DFT results

Within r²SCAN, Na on the Pt site (Na_Pt) (site 3 of 3) in AlPt3 (space group P4/mbm, tetragonal) (doped with 4.17% sodium) (remark: doubtful: the cells may differ in a second way, such as a distortion that only some of them made, so their differences needn't come from the stated change) is found to have a mean dopant–neighbour distance over the 12 closest atoms of 2.823 Å. Within HSE12s, L12 Ni3Ge is found to have a DOS within ~0.4 eV of EF of 0.438 states/eV per atom. The (10-10) surface plane of CdPb5S6 (space group P-3m1, trigonal) (7.1 Å slab) was studied in r²SCAN, where its EA equals 4.00 eV. The (10-10) surface of IrPd2Te6 (space group P-31m) (12.3 Å film) was studied in HSE, where its DOS within ~0.2 eV of EF equals 0.388 states/eV per atom. A neutral Al vacancy defect (v_Al) (site 3 of 3) in Al8CoLa2 (space group P4/mmm, tetragonal) (supercell size: 33 atoms, reference: pure elements) was studied in HSE (remark: doubtful: it includes the strain energy of another functional's geometry), where its ΔEf equals 1.77 eV. ZnMn2V (space group P4/mmm, tetragonal) was studied in SevenNet-l3i5 (machine-learned potential) (remark: doubtful: it relaxed to a cell whose proportions differ from the given one's by over 8%), where its formation enthalpy equals -0.11 eV atom⁻¹. Within r²SCAN, neutral antisite Te on the Bi sublattice (Te_Bi) in BiY4Te3 (space group Cmmm, orthorhombic) (supercell size: 32 atoms, reference: pure elements) is found to have a ΔEf of -0.64 eV. The (10-11) surface plane of Ni3Ir2 (space group R-3m, rhombohedral) (9.1 Å slab) was studied in GGA-PBEsol, where its calculated band-gap energy equals 0.00 eV. Within r²SCAN, In on the Sn site (In_Sn) (next to 2 Ge and 2 Sn) in Sn2Ge3 (space group C2, monoclinic) (1 out of 12) is found to have a substitution energy E_sub of 0.27 eV. Within HSE03, W11NbTa4Ge4Si28 (space group I4mm, tetragonal) is found to have a DOS within ~0.4 eV of EF of 0.202 states/eV per atom. The (100) surface plane of CrMoW (space group P4/nmm, tetragonal) (4.6 Å slab) was studied in mBEEF, where its WF equals 3.93 eV. Within WC, the (101) surface plane of Mo9W (space group P4/mmm, tetragonal) (9.2 Å slab) (remark: doubtful: it includes the strain energy of another functional's geometry) is found to have an E_surf of 3.64 J/m2. Within HSE12, the (100) surface plane of Zn2HgTe3 (space group I-4m2, tetragonal) (6.6 Å slab) is found to have a calculated band-gap energy of 2.24 eV. Substitutional Lu (Lu_Sn) in alpha-Sn (space group Fd-3m, cubic) (doped with 12.5% lutetium) was studied in LDA, where its DOS within ~0.4 eV of EF equals 0.661 states/eV per atom. Within r²SCAN, HCuOF (space group P21/c, monoclinic) is found to have a largest atomic spin magnetic moment of 0.719 μB. Within rVV10, the (11-20) surface plane of AuCaSb (space group P63mc, hexagonal) (9.3 Å slab) is found to have a WF of 3.77 eV. MnTiBa2Se6 (space group P-3m1, trigonal) was studied in GGA-PBEsol, where its formation enthalpy equals -1.32 eV atom⁻¹. Within r²SCAN, the (100) surface of MgY2Se3 (space group I4/mmm) (7.9 Å film) is found to have a WF of 3.13 eV. Neutral antisite Hf on the Ga sublattice (Hf_Ga) in Al3GaHf2 (space group R-3m, rhombohedral) (supercell size: 24 atoms) was studied in rev-vdW-DF2, where its DOS within ~0.4 eV of EF equals 0.479 states/eV per atom. Within rev-vdW-DF2, an isolated sheet of SnZrSe4 (space group P2/c, monoclinic) (2 monolayers) is found to have a calculated smallest direct gap of 0.440 eV. Within HSE, WZnO4 (space group I41/a, tetragonal) is found to have a mean atomic volume of 11.5 Å^3/atom. In experiments on WZnO4 (P2/c), the volume is 11.03 Å³/atom (diffraction). Within r²SCAN, Ba2Se3 (space group Cmc21, orthorhombic) is found to have a lattice constant a of 8.598 Å, a b-axis lattice constant of 9.151 Å and a lattice parameter c of 8.501 Å. Within vdW-DF2, the (100) surface plane of Cu4MnS5 (space group I-4, tetragonal) (4.0 Å slab) is found to have a calculated band-gap energy of 0.00 eV. Au3InSbBi (space group P21/m, monoclinic) was studied in GGA-PBEsol, where its lattice constant a equals 7.402 Å, its b-axis lattice constant equals 4.089 Å and its lattice parameter c equals 8.850 Å. Within r²SCAN, V substituting for Ru in RuB2 (space group Pmmn) (1 in 8) is found to have a substitution energy E_sub of -0.99 eV. Within LDA, Nb on the Ta site (Nb_Ta) (site 1 of 2) in MoTa2Si2C5 (space group P3m1, trigonal) (doped with 12.5% niobium) is found to have a DOS within ~0.4 eV of EF of 0.435 states/eV per atom. Within GGA-PBEsol, Y2FeNiGe4 (space group Amm2) is found to have a mean atomic volume of 17.3 Å^3/atom. The (110) surface plane of ZnCo4 (space group I4/m, tetragonal) (7.8 Å slab) was studied in HSE (remark: doubtful: the run may have ended in a false, metastable or unconverged electronic or spin state), where its DOS within ~0.2 eV of EF equals 0.242 states/eV per atom, its near-EF spin polarization equals -9.05 % and its largest atomic spin magnetic moment equals 2.103 μB. Within HSE, a neutral C vacancy defect (v_C) (site 3 of 3) in Mo4Ti3HfC8 (space group P2/m, monoclinic) (supercell size: 32 atoms) is found to have a DOS within ~0.4 eV of EF of 0.254 states/eV per atom. A neutral Pd vacancy defect (v_Pd) (next to 8 Pd and 4 Zr) in Pd6ZrLa (space group P4/mmm, tetragonal) (supercell size: 32 atoms, reference: pure elements) was studied in GGA-PBEsol, where its ΔEf equals 2.36 eV. Within r²SCAN, CoLaSb2 (space group P4/nmm, tetragonal) is found to have a formation enthalpy of -0.73 eV atom⁻¹. Pt3TaCa2Ge4 (space group P-4m2, tetragonal) was studied in r²SCAN+SOC, where its DOS within ~0.4 eV of EF equals 0.383 states/eV per atom.